Measurements on Fe2O(PO4) (Pnma) find an ordered moment of 4.22 μB (for Fe, the larger of two iron sites, at 12.1 K). β-Fe2O(PO4) (I41/amd) was studied in DFT (PBE), where its maximum local magnetic moment equals 3.57 μ_B, its magnetisation μ_0M equals 0.00 T, its magnitude of the spin polarization at the Fermi level equals 0.0 % and its ferromagnetic stabilization energy relative to the lowest competing magnetic order equals -142 meV per magnetic atom.